First-principles data

compound & method & volume [A^3/atom] & measured \\
\hline
CaC2-type lanthanum carbide & MACE-MPA-0 (machine-learned potential) & 17.2 & volume 16.95 Å³/atom (diffraction) \\